Ca6N3H2Br (P-3m1, #164) was studied in r2SCAN, where its volume equals 17 Å³ per atom.
Within r2SCAN, Ca4MgPd5 (P4/mmm, #123) is found to have a volume of 20 Å³ per atom.
Within r2SCAN, Sr2Ag3AuIn4 (P-4m2, #115) is found to have a volume of 25 Å³ per atom.
Within r2SCAN, K2BaAcF8 (I-4m2, #119) is found to have a volume of 19 Å³ per atom.
Within r2SCAN+rVV10, La4P2SeBr (P2/m) is found to have a volume of 28 Å³ per atom.
LuMn2 (Cmcm, #63) was studied in r2SCAN, where its volume equals 18 Å³ per atom.
Within r2SCAN, KLu2CuS4 (Cmcm, #63) is found to have a volume of 22 Å³ per atom.
Within r2SCAN+U, BeFe2PaO6 (P1, #1) is found to have a volume of 11 Å³ per atom.
Within r2SCAN+rVV10, Tl3Ce2NpS6 (C2/m, #12) is found to have a volume of 28 Å³ per atom.
NH4AlBP2O8(OH) (P2_1/c, #14) was studied in r2SCAN, where its volume equals 9 Å³ per atom. Experimentally, NH4AlBP2O8(OH) (P21/c) has a volume of 9.30 Å³/atom (295 K, diffraction).
K3Na3CdCl8 (R-3m, #166) was studied in r2SCAN+rVV10, where its volume equals 27 Å³ per atom.
ordered Sr0.5Ca0.5Ge2 (F-43m, #216) was studied in r2SCAN, where its volume equals 23 Å³ per atom.